Simulation summary

| crystal | symmetry | case | theory | result | lab value |
|---|---|---|---|---|---|
| Tc$_2$ZrHf$_3$ | P4/mmm | - | r2SCAN | net moment 0.0 μB/atom | - |
| NaZnP | P63/mmc | neutral Zn vacancy | r2SCAN | change of the net moment by a vacancy 0.00 μB | - |
| Au$_3$Pd$_4$ | Immm | species: F2 | r2SCAN | energy given off on taking up F2 4.24 eV per molecule; mass that the first step takes up as F2 3.7 % | - |
| VNiTe$_2$ | Pmna | - | r²SCAN+rVV10 | density 6.92 g/cm³; energy above competing phases 13 meV/atom; cohesive energy 4.12 eV/atom; states at Fermi level 0.20 per eV per atom | - |
| AlInN$_2$ | Pmc2$_1$ | - | r2SCAN | volume 13 Å³/atom | - |
| CoGeTe | Pbca | - | HSE06 | computed band gap 0.8 eV | band gap = 0.6 eV (orthorhombic, approximate) |
| MgC4N6 | Pnnm | - | r²SCAN+rVV10 | net moment 0.0 μB/atom | - |
| hydrated lime-II | - | - | r2SCAN | bulk modulus 56 GPa | Ca(OH)2 (trigonal portlandite (brucite group), P-3m1): bulk modulus = 32.4 GPa (single crystal, Brillouin spectroscopy) |
| Zr$_2$HfC$_3$ | P$\bar{3}$m1 | - | LDA | bulk modulus 253 GPa | - |
| Al$_6$Re | Cmcm | - | r²SCAN, from the Fermi surface | mean plasma frequency 3.20 eV | - |
| TaSr$_2$N$_3$ | C2/c | neutral Vac$_{\mathrm{N}}$ defect | r2SCAN | change of the net moment by a vacancy 1 μB | - |
| Ba2WO3F4 | Cc | - | r2SCAN | net moment 0.0 μB/atom | - |